DFT results

silver was studied in rev-vdW-DF2, where its volume equals 17 Å³/atom. In experiments on it, the volume is 16.87 Å³/atom (diffraction).
Within HSEsol, Li2SO4·H2O (space group P2_1) is found to have a volume of 10 Å³/atom. Experimentally, it has a volume of 10.33 Å³/atom (diffraction).
Within vdW-DF3-opt2, chalcopyrite copper aluminum diselenide (space group I-42d) is found to have a volume of 22 Å³/atom. Experiment gives it a volume of 21.54 Å³/atom (diffraction).
dolomite calcium magnesium carbonate was studied in r²SCANh, where its electronic permittivity equals 2.60.
beryllium telluride (space group F-43m) was studied in PBE+D3 (remark: of the electrons alone, at long wavelengths), where its refractive index equals 2.74 and its birefringence equals 0.000. In the lab, BeTe (F-43m) shows a refractive index of 2.65 (at 589 nm).
rock-salt manganese(II) oxide was studied in B3LYP, where its lattice constant a equals 4.467 Å. Measurements on it find a = 4.43 Å (rock salt, powder, 293 K, paramagnetic).
beta-K3AlF6 (space group I4/m) was studied in GGA-PBE, where its theoretical band gap equals 6.4 eV.
Within r²SCAN, Ca3Al2Si3O12 (space group Ia-3d) is found to have an electronic permittivity of 3.05.
Ag2PdO2 (space group Immm) was studied in LAK, where its energy of formation equals -0.5 eV/atom.
Within GGA-PBE, lithium thiogallate (space group Pna2_1) is found to have an energy of formation of -1.0 eV/atom.
B3 aluminum phosphide was studied in PET-OMat, Reuss's bound at 300 K, on a structure that the potential relaxed and DFT didn't, where its bulk modulus equals 81 GPa. As measured, it has a bulk modulus of 95 GPa.
Within BEEF-vdW, with its ensemble's spread, A15 Zr3Au (space group Pm-3n) is found to have an energy of formation of -0.3 eV/atom.
columbite calcium metaniobate (on the r2SCAN+rVV10 structure) was studied in r²SCAN (remark: of the electrons alone, at long wavelengths), where its refractive index equals 2.10 and its birefringence equals 0.117. Experiment gives it a refractive index of 2.08 (fersmite, at 589 nm, middle principal value, natural mineral, about 6 wt% rare-earth oxides and 2 wt% TiO2).
Na2CdSnS4 (space group C2) was studied in HSE, where its volume equals 27 Å³/atom.
Within r²SCAN+rVV10 with independent particles and HSE06's gap, where absorption reaches 1 per μm, RbCuZrSe3 (space group Cmcm) (on the r2SCAN+rVV10 structure) is found to have a theoretical optical gap of 1.04 eV. In the lab, it shows a band gap of 0.95 eV (diffuse reflectance).
Within r²SCAN, infinite-layer LaNiO2 is found to have a volume of 13 Å³/atom.
Within G₀W₀@r²SCAN with spin-orbit coupling, cubic chromium nitride (on the r2SCAN structure) is found to have a theoretical band gap of 0.7 eV.
vanadium(III) oxychloride (space group Pmmn) was studied in B3LYP (remark: it relaxed far from the starting structure; in its own antiferromagnetic order), where its net moment equals 0.0 μB/atom.
Within GGA-PBE, B2 TiCo (space group Pm-3m) is found to have a net moment of 0.4 μB/atom.
L12 trinickel aluminide was studied in r²SCAN0, where its Debye temperature equals 444 K. Measurements on it find a Debye temperature of 462 K (from elastic constants, from measured elastic constants).
zinc-blende AlAs (space group F-43m) (on the r2SCAN structure) was studied in HLE17, where its theoretical band gap equals 2.4 eV. Experimentally, it has a band gap of 2.16 eV (approximate).
Within revPBE+D3, cerium monosilicide (space group Pnma) is found to have a lattice constant a of 8.061 Å, a lattice constant b of 3.798 Å and a lattice constant c of 5.738 Å. When it is measured, a = 8.3, b = 3.955, c = 5.952 Å (diffraction, on the paper's own axes).
Ba2InSbSe5 (space group Cmc21) (on the r2SCAN+rVV10 structure) was studied in r²SCANh, where its theoretical band gap equals 1.6 eV. Experiment gives it an optical gap of 1.92 eV (at an unstated temperature).
Within LDA, TbPO4 (space group I41/amd) is found to have a highest phonon at Γ with LO-TO splitting of 1185 cm⁻¹.
7M weberite calcium pyrotantalate was studied in r²SCAN+rVV10, where its cohesive energy equals 7.09 eV per atom.
Within vdW-DF2, Reuss's bound, as under hydrostatic pressure, barium magnesium fluoride (space group Cmc2_1) is found to have a bulk modulus of 55 GPa. Measurements on it find a bulk modulus of 60.65 GPa (orthorhombic, 293 K, adiabatic, Hill average of measured single-crystal constants, ultrasonic pulse).
NbRh3 (space group Pm-3m) was studied in r²SCAN, where its energy of formation equals -0.6 eV/atom.
La10OSe14 (space group I41/acd) was studied in B3LYP, where its volume equals 28 Å³/atom. Experiment gives it a volume of 26.52 Å³/atom (153 K, diffraction).
NaCeP2Se6 (space group P2_1/c) was studied in PBE0, where its lattice constant a equals 12.636 Å, its lattice constant b equals 7.790 Å, its lattice constant c equals 11.775 Å and its cell angle β equals 113.99 degrees.
Within PET-MAD, harmonic, on a structure that the potential relaxed and DFT didn't, wurtzite cadmium sulphide (remark: without LO-TO splitting) is found to have a top optical phonon of 301 cm-1. Experimentally, CdS (F-43m) has a highest zone-centre phonon of 246 cm⁻¹ (film, 4.1 nm, 100 K, in situ resonant Raman).
Within optB86b-vdW, Tl-2212 (space group I4/mmm) is found to have an energy of formation of -1.7 eV/atom.
Within BEEF-vdW, B2 YIr is found to have an energy of formation of -0.8 eV/atom. When it is measured, the formation enthalpy is -132 kJ/mol (powder, direct synthesis calorimetry at 1473 K).